Crystal	Space group	Case	experiment	Theory	Remark	Result
IrSn4	Ccce	-	IrSn4 (I41/acd): band gap = 0 eV (a metal, no gap)	HSE06 hybrid DFT	-	calculated VBM–CBM gap 0.00 eV
Zr2Ir4SnSi	Amm2	superlattice with a 1 + 1 repeat	-	DFT (PBEsol)	-	calculated VBM–CBM gap 0.00 eV
RuNi	P4/nmm	-	-	PBEsol+DMFT	-	largest persistent d-electron local moment in the paramagnet 0.159 Bohr magnetons; maximum equal-time d-shell moment 1.590 Bohr magnetons; quasiparticle mass enhancement 1/Z 1.522
TiNb2	Cmcm	-	-	DFT (PBEsol)	-	electronic DOS in a window of about ±0.4 eV centered on the Fermi energy 1.483 states/eV per atom
Hf2Sn2S2Se5Te	P3m1	superlattice with a 2 + 2 repeat	-	DFT-LDA	doubtful: it includes the strain energy of another functional's geometry	E_form -0.86 eV atom⁻¹
Ta2MoFe	P4/mmm	-	-	MACE-MPA-0 (machine-learned potential)	-	bulk modulus B0 266 GPa
GdErB3C2	Pmmm	2 + 2 superlattice	-	DFT (PBEsol)	-	average distance between Er and its 10 nearest neighbours 2.628 Å
YLu	P-6m2	1 + 1 superlattice	-	optB88-vdW	doubtful: it includes the strain energy of another functional's geometry	E_form 0.02 eV atom⁻¹
V2GaC	P6_3/mmc	-	-	r2SCAN meta-GGA	-	E_form -0.61 eV atom⁻¹
ZrTaC2	P-3m1	superlattice with a 3 + 3 repeat	-	DFT (PBEsol)	-	bulk modulus B0 287 GPa
MnFeCo2Ge2	Pmc2_1	superlattice with a 1 + 1 repeat	-	MACE-MPA-0 (machine-learned potential)	-	Voigt–Reuss–Hill shear modulus 45.18 GPa; Hill-averaged Young's modulus 122.7 GPa; highest Γ-point phonon frequency of the simulation cell 298.8 cm^-1; polycrystalline Poisson's ratio ν (Hill average) 0.357; longitudinal sound velocity vl (polycrystalline) 5.020 km/s; transverse elastic wave velocity in the polycrystal 2.365 km/s
C15 ZrV2	-	-	volume = 17.23 Å³/atom (diffraction)	HSE06 hybrid DFT	-	cell volume per atom 16.1 Å³ per atom
Zn2Cd2SeTe3	R3m	superlattice with a 2 + 2 repeat	-	PBEsol+U	-	directionally averaged hole effective mass (harmonic mean) 0.182 mₑ
Ni2MnFe	Pmmm	superlattice with a 3 + 3 repeat	-	MEAM (force field)	-	cell volume per atom 11.6 Å³ per atom
Sr4BiSbBr2	P21/m	2 + 2 superlattice	-	PET-OMat-S (machine-learned potential)	-	E_form -1.44 eV atom⁻¹
InSnCu2	P-6m2	superlattice with a 1 + 1 repeat	-	r2SCAN meta-GGA	-	electronic DOS in a window of about ±0.4 eV centered on the Fermi energy 0.327 states/eV per atom
CoNiInBi	Pmn2_1	-	-	LAK	-	electronic DOS in a window of about ±0.4 eV centered on the Fermi energy 0.695 states/eV per atom
CdHgTe2	P3m1	1 + 1 superlattice	-	r2SCAN meta-GGA	-	bulk modulus B0 40 GPa
Y3PSb2	I4/mmm	-	-	DFT (PBEsol)	-	E_form -1.31 eV atom⁻¹
MoWAl10	P312	superlattice with a 1 + 1 repeat	-	PET-OMat-S (machine-learned potential)	-	E_form -0.19 eV atom⁻¹
Pd2AlSn	P2_1/c	superlattice with a 2 + 2 repeat	-	DFT (PBEsol)	-	bulk modulus B0 131 GPa
Bi2TaVO8	I-4m2	superlattice with a 1 + 1 repeat	-	DD-RSH-CAM	-	calculated VBM–CBM gap 5.01 eV
V6AlGa	P-4m2	2 + 2 superlattice	-	DFT (PBEsol)	-	E_form -0.16 eV atom⁻¹
Rh6CoNi	P4/mmm	superlattice with a 1 + 1 repeat	-	PBEsol+SOC	-	magnetic moment 0.54 Bohr magnetons per atom